We ran GW (G₀W₀@PBE) on Ga2AlPAs2 (P3m1, #156) ((11-20)-plane biaxial strain: +0.75%) and found that its computed smallest direct gap is 1.450 eV.

We ran DFT-HSE06 on a sheet of WMoS2Se2 (-0.8% equibiaxial in-plane strain) and found that its computed smallest direct gap is 2.365 eV.

Experimentally, MgGeN2 (Pna21) has a band gap of 4.28 eV (film, optical transmittance). When MgGeN2 (I-42d) is calculated with HSE06@PBE, the computed smallest direct gap is 3.907 eV.

When MgZn4S5 (R3m, #160) ((0001)-plane biaxial strain: +0.5%) is calculated with DFT-PBE, the computed smallest direct gap is 2.140 eV.